DFT results

| compound | symmetry | method | volume [Å³ per atom] | lab value |
|---|---|---|---|---|
| Li3Y3HfSe8 | R-3m, no. 166 | r2SCAN | 24.2 | - |
| Sr2EuS3 | P-3m1, no. 164 | r2SCAN+rVV10 | 26.5 | - |
| Th | Fm-3m | r2SCAN | 32.0 | volume = 32.86 Å³/atom (diffraction) |
| Hf3Cu4Sn2 | P-62m, no. 189 | r2SCAN | 17.2 | - |
| RbKOsCl6 | P312 | r2SCAN+rVV10 | 32.0 | - |
| MnFe2Te3 | P21/m, no. 11 | r2SCAN+rVV10 | 24.7 | - |
| Y2CoRhB2N2 | P-4m2, no. 115 | r2SCAN | 11.9 | - |
| Ba5Rh2 | C2/c, no. 15 | r2SCAN | 39.1 | - |
| BaRh2P2 | C2/c, no. 15 | r2SCAN | 19.9 | - |
| Ti9InGa2 | P4/mmm, no. 123 | r2SCAN | 16.8 | - |
| TmInSnBr6 | P312, no. 149 | r2SCAN+rVV10 | 35.7 | - |
| BaB2S4 | P21/c | r2SCAN | 20.3 | BaB2S4 (Cc): volume = 20.99 Å³/atom (diffraction) |
| ScCo2 | Fd-3m | r2SCAN | 13.7 | volume = 13.63 Å³/atom (diffraction) |
| CaCu2Al3 | Cmcm | r2SCAN | 17.5 | - |
| Zr3C2As | P63/mmc, no. 194 | r2SCAN | 15.3 | - |
| Cs2ZrMo3O12 | C2/c, no. 15 | r2SCAN | 19.7 | - |